SbInPAs (space group R3m, rhombohedral) by r2SCAN+rVV10 (remark: doubtful: the cells may differ in a second way, such as a distortion that only some of them made, so their differences needn't come from the stated change) => crystal density 4.694 g/cm³, avg. NN distance r_NN 2.606 angstrom, unit cell dimension a 4.072 angstrom, c-axis length 25.31 angstrom, ⟨d⟩ from the In site to its 4 NNs 2.558 angstrom
C2H7N3O2 (space group P-1, triclinic), ε_biax = -2.4% in the (010) plane by MACE-MPA-0+D3(BJ) (machine-learned potential) => average volume per atom 8.4 A^3/atom [measured: unstrained C2H7N3O2 (P-1): volume = 7.98 Å³/atom (293 K, diffraction)]